Simulation summary

[rVV10] α-Fe₂O₃: spin moment at the Fe site = 3.25 μB; vs observed: ordered moment 4.6 μB (for Fe)